Computed values

## β-MoB (Cmcm), +3.6% biaxial strain in the (100) plane, other dimensions held
HSE06 results
remark: without LO-TO splitting
maximum zone-center phonon frequency (no LO-TO splitting): 597 1/cm

## tetragonal RbIF (I4/mmm)
PET-MAD-S 1.6 (machine-learned potential) results
remark: without LO-TO splitting
maximum zone-center phonon frequency (no LO-TO splitting): 280 1/cm

## orthorhombic sulfur (Cmme), at 8 GPa
HSE06+D3 results
remark: without LO-TO splitting
maximum zone-center phonon frequency (no LO-TO splitting): 797 1/cm
measured: S (orthorhombic (rhombic), Fddd) at ambient pressure: highest zone-centre phonon = 473 cm⁻¹ (polycrystal, 300 K, Raman-active Ag internal mode, Raman scattering)

## chalcopyrite zinc germanium arsenide, +2.4% biaxial strain in the (001) plane
PBEsol results
remark: without LO-TO splitting
maximum zone-center phonon frequency (no LO-TO splitting): 260 1/cm
measured: unstrained ZnGeAs2 (I-42d): highest zone-centre phonon = 276 cm⁻¹ (room-temperature micro-Raman)

## orthorhombic Zr2TiSi6 (C222)
PET-OMat-S (machine-learned potential) results
remark: without LO-TO splitting
maximum zone-center phonon frequency (no LO-TO splitting): 354 1/cm

## Li2MgSiSe3S (P1)
PBEsol results
remark: without LO-TO splitting
maximum zone-center phonon frequency (no LO-TO splitting): 480 1/cm

## tetragonal MgPtSi (P4/nmm)
PBEsol results
remark: without LO-TO splitting
maximum zone-center phonon frequency (no LO-TO splitting): 361 1/cm

## AcAgOSe (P4/nmm), +0.5% biaxial strain in the (110) plane
PBEsol results
remark: without LO-TO splitting
maximum zone-center phonon frequency (no LO-TO splitting): 416 1/cm

## ReRh2 (Cmcm)
r2SCAN results
remark: without LO-TO splitting
maximum zone-center phonon frequency (no LO-TO splitting): 259 1/cm

## monoclinic CsLiMgO2 (C2/m)
MACE-MPA-0 (machine-learned potential) results
remark: without LO-TO splitting
maximum zone-center phonon frequency (no LO-TO splitting): 547 1/cm

## tetragonal Au2ZnSnS4 (I-42m), on the lattice of Ag2ZnSnS4
r2SCAN results
remark: without LO-TO splitting
maximum zone-center phonon frequency (no LO-TO splitting): 321 1/cm

## cubic Cs2NaCdF6 (Fm-3m), +3.6% biaxial strain in the (001) plane, other dimensions held
PBEsol results
remark: without LO-TO splitting
maximum zone-center phonon frequency (no LO-TO splitting): 377 1/cm

## trigonal InGaPBi (P3m1), on the lattice of InGaPSb
PBEsol results
remark: without LO-TO splitting
maximum zone-center phonon frequency (no LO-TO splitting): 339 1/cm

## monoclinic CsAuO2 (C2/m)
PBEsol results
remark: without LO-TO splitting
maximum zone-center phonon frequency (no LO-TO splitting): 566 1/cm

## trigonal CoNiCuGa2 (P3m1)
r2SCAN results
remark: without LO-TO splitting
maximum zone-center phonon frequency (no LO-TO splitting): 299 1/cm

## monoclinic ordered Sn0.4Ge0.6 (C2/m)
PBEsol results
remark: without LO-TO splitting
maximum zone-center phonon frequency (no LO-TO splitting): 261 1/cm

## SiO2 (P6322)
r2SCAN results
remark: without LO-TO splitting
maximum zone-center phonon frequency (no LO-TO splitting): 1269 1/cm
measured: SiO2 (P42/mnm): highest zone-centre phonon = 966.2 cm⁻¹ (Raman)

## Cd3Zn4Se7 (R3m), +1% biaxial strain in the (0001) plane
HSE06 results
remark: without LO-TO splitting
maximum zone-center phonon frequency (no LO-TO splitting): 238 1/cm

## Sc2ZnAl (P4/mmm)
r2SCAN results
remark: without LO-TO splitting
maximum zone-center phonon frequency (no LO-TO splitting): 281 1/cm

## rhombohedral HgZrF6 (R-3)
PBEsol results
remark: without LO-TO splitting
maximum zone-center phonon frequency (no LO-TO splitting): 619 1/cm

## zinc blende indium nitride
PET-OMat-S+D3(BJ) (machine-learned potential) results
remark: without LO-TO splitting
maximum zone-center phonon frequency (no LO-TO splitting): 448 1/cm
measured: InN (F-43m): highest zone-centre phonon = 457 cm⁻¹ (film, Raman scattering)

## orthorhombic Sr2Zn4AlGaGe2 (Amm2)
PET-OMAD-S (machine-learned potential) results
remark: without LO-TO splitting
maximum zone-center phonon frequency (no LO-TO splitting): 317 1/cm

## monoclinic Cu2InGaSe2Te2 (C2)
PBEsol results
remark: without LO-TO splitting
maximum zone-center phonon frequency (no LO-TO splitting): 211 1/cm

## Mo3S5Se (R3)
GFN1-xTB (tight binding) results
remark: doubtful: it relaxed to a cell whose proportions differ from the given one's by over 8%; without LO-TO splitting
maximum zone-center phonon frequency (no LO-TO splitting): 376 1/cm